{"formula": "SnSi₄C", "sg": "Imm2", "case": "(100) face, 3.6 Å film", "xc": "r²SCAN", "theoretical lowest direct band-gap energy E_dir [eV]": 1.340}
{"formula": "SrLaAgSe₃", "sg": "P2₁/m", "case": "(100) face, 22.9 Å film", "xc": "GGA-PBEsol", "theoretical lowest direct band-gap energy E_dir [eV]": 1.153}
{"formula": "BaCuSF", "case": "(100) film, about 8 Å thick, with Cl for the outermost F", "xc": "N12-SX", "theoretical lowest direct band-gap energy E_dir [eV]": 2.832}
{"formula": "Sr₂Bi₂O₂Se₃", "sg": "C2/m", "xc": "HSE12", "theoretical lowest direct band-gap energy E_dir [eV]": 1.934}
{"formula": "BiAsSe3", "sg": "R3m", "case": "sheet, 3 layers", "xc": "r²SCAN+rVV10", "theoretical lowest direct band-gap energy E_dir [eV]": 0.653}
{"formula": "CdO", "sg": "P63/m", "case": "(0001) surface, 3.7 Å film", "xc": "r²SCAN", "theoretical lowest direct band-gap energy E_dir [eV]": 2.060, "experiment": "bulk CdO (phase not stated): smallest direct gap = 2.28 eV (100 K, thermoreflectance)"}
{"formula": "CdZnS₂", "sg": "Pmc2₁", "xc": "HISS", "theoretical lowest direct band-gap energy E_dir [eV]": 3.096}
{"formula": "Ti₂RuNiSb₂", "sg": "I4̄2d", "case": "(110) face, 10.6 Å film", "xc": "HISS", "theoretical lowest direct band-gap energy E_dir [eV]": 0.823}
{"formula": "CuPt-ordered Ga₂PAs", "case": "(112̄0) face, 7.8 Å film", "xc": "HSEsol", "theoretical lowest direct band-gap energy E_dir [eV]": 2.321, "experiment": "GaP0.5As0.5 (alloy, F-43m): smallest direct gap = 2.04 eV (polycrystal, 1e+17 carriers per cm³, 300 K, electroreflectance)"}
{"formula": "Hf₃S₃Se₂Te", "sg": "R3", "case": "two-dimensional structure, 1 layer", "xc": "HLE16", "theoretical lowest direct band-gap energy E_dir [eV]": 1.429}
{"formula": "Ag₂SeO₄", "sg": "Fddd", "case": "(001) face, 12.5 Å film", "xc": "HSE", "theoretical lowest direct band-gap energy E_dir [eV]": 2.611}
{"formula": "ScTaO₄", "sg": "Pmn2₁", "case": "(010) face, 12.6 Å film", "xc": "HSE", "theoretical lowest direct band-gap energy E_dir [eV]": 5.460}
{"formula": "GaPbIO₆", "sg": "P312", "case": "(112̄0) face, 5.2 Å film", "xc": "HSE", "theoretical lowest direct band-gap energy E_dir [eV]": 3.958}
{"formula": "KHgS", "sg": "C2/m", "case": "(001) surface, 21.3 Å film", "xc": "optB88-vdW", "theoretical lowest direct band-gap energy E_dir [eV]": 1.100}
{"formula": "ullmannite-type IrSbSe", "case": "(001) face, 12.4 Å film", "xc": "HSE", "theoretical lowest direct band-gap energy E_dir [eV]": 0.981}
{"formula": "RbBaBr₃", "sg": "Pmmn", "xc": "HSE12s", "theoretical lowest direct band-gap energy E_dir [eV]": 5.340}
{"formula": "Cs2BaI4", "sg": "C2/m", "case": "(010) surface, 7.6 Å film", "xc": "r²SCAN+D4", "theoretical lowest direct band-gap energy E_dir [eV]": 3.492}
{"formula": "Cu₂HfSe₃", "sg": "C2/m", "case": "(110) face, 3.7 Å film", "xc": "HSE", "theoretical lowest direct band-gap energy E_dir [eV]": 2.140}
{"formula": "BaH₂TeO₂F₄", "sg": "Pmn2₁", "case": "(100) face, 8.2 Å film", "xc": "HSE", "theoretical lowest direct band-gap energy E_dir [eV]": 6.412, "experiment": "bulk BaH2TeO2F4 (Pmn21): optical gap = 5.9 eV"}
{"formula": "AcHO₂", "sg": "P2₁", "xc": "MS2", "theoretical lowest direct band-gap energy E_dir [eV]": 4.000}
{"formula": "La₂Se₃", "sg": "P2₁/m", "xc": "r²SCAN", "theoretical lowest direct band-gap energy E_dir [eV]": 1.140, "experiment": "La2Se3 (I-43d): band gap = 2.3 eV"}
{"formula": "HgZnS2", "case": "(11-20) film, about 8 Å thick (on the ordered crystal's own axes)", "xc": "HSE", "theoretical lowest direct band-gap energy E_dir [eV]": 2.428}
{"formula": "CuGeNO", "sg": "Pmc2₁", "xc": "PBEsol+D3(BJ)", "theoretical lowest direct band-gap energy E_dir [eV]": 1.407}
{"formula": "WO2F2", "sg": "Cc", "case": "sheet, 1 layer", "xc": "HSE", "theoretical lowest direct band-gap energy E_dir [eV]": 4.614}